compound & space group & system & expt. & theory & result \\
\hline
Ru$_{7}$Cu & Cmm2, No. 35 & - & - & DFT (r2SCAN) & N(E) within ~0.2 eV of E$_{F}$ 0.938 states/eV per atom \\
Ru$_{2}$Ir$_{2}$Co & Immm, No. 71 & - & - & DFT (PBEsol) & N(E) within ~0.2 eV of E$_{F}$ 1.049 states/eV per atom; spin polarisation near the Fermi level 0.90 %; G$_{H}$ 209.5 GPa; Hill Young's modulus E$_{H}$ 521.1 GPa; highest spin moment of any atom 0.648 μB; Poisson's ratio (Voigt–Reuss–Hill average) 0.244 \\
Nb$_{4}$Ru$_{3}$Al & P4/mmm, No. 123 & - & - & DFT-LDA & N(E) within ~0.2 eV of E$_{F}$ 1.070 states/eV per atom \\
PdPt$_{2}$TeS$_{4}$Se & P1, No. 1 & - & - & rVV10 & N(E) within ~0.2 eV of E$_{F}$ 0.285 states/eV per atom \\
Cu$_{3}$Si & P6$_{3}$/mmc, No. 194 & - & - & r²SCAN-L & N(E) within ~0.2 eV of E$_{F}$ 0.275 states/eV per atom \\
WMoPt2 & I4/mmm & on the lattice of WMoRh2 & - & DFT-LDA & N(E) within ~0.2 eV of E$_{F}$ 0.899 states/eV per atom; average band velocity magnitude at E$_{F}$ 3.853 10⁵ m/s \\
Mg$_{2}$Er & Fd$\bar{3}$m, No. 227 & - & Mg2Er (P63/mmc): ordered moment 7.6 μB (for Er, 3.7 K, neutron powder diffraction) & PBEsol+SOC & N(E) within ~0.2 eV of E$_{F}$ 2.922 states/eV per atom; highest spin moment of any atom 2.247 μB; maximum absolute local orbital moment 3.350 μB \\
fluorite-type CoSi$_{2}$ & Fm$\bar{3}$m, No. 225 & +1% (001) biaxial strain & unstrained CoSi2 (Fm-3m): plasma energy 5.8 eV (optical) & DFT (r2SCAN) & N(E) within ~0.2 eV of E$_{F}$ 0.328 states/eV per atom; average band velocity magnitude at E$_{F}$ 7.740 10⁵ m/s; directionally averaged bare plasma frequency 6.478 eV; unscreened plasma energy in the basal plane 6.530 eV; c-axis unscreened plasma energy 6.372 eV; direction-averaged ρλ 9.412 10⁻¹⁶ Ω m² \\
RuNi$_{2}$Cu & P$\bar{6}$m2, No. 187 & -0.5% (11$\bar{2}$0) biaxial strain & - & r²SCAN+rVV10 & N(E) within ~0.2 eV of E$_{F}$ 0.949 states/eV per atom; average band velocity magnitude at E$_{F}$ 3.554 10⁵ m/s; E$_{strained}$ − E$_{unstrained}$ 0.701 meV atom⁻¹; mean in-plane stress σ$_{∥}$ (positive = tensile) -2.002 GPa \\
Zr$_{3}$B$_{4}$ & Immm, No. 71 & - & - & rSCAN & N(E) within ~0.2 eV of E$_{F}$ 0.443 states/eV per atom \\
TiVN & P4/mmm, No. 123 & in the TiTaN lattice & - & DFT (r2SCAN) & N(E) within ~0.2 eV of E$_{F}$ 0.447 states/eV per atom; average band velocity magnitude at E$_{F}$ 2.592 10⁵ m/s; directionally averaged bare plasma frequency 3.257 eV; unscreened plasma energy in the basal plane 3.479 eV; c-axis unscreened plasma energy 2.761 eV; direction-averaged ρλ 17.78 10⁻¹⁶ Ω m² \\
TaNbSiGe & Pmm2, No. 25 & - & - & AM05 & N(E) within ~0.2 eV of E$_{F}$ 0.392 states/eV per atom; average band velocity magnitude at E$_{F}$ 6.589 10⁵ m/s \\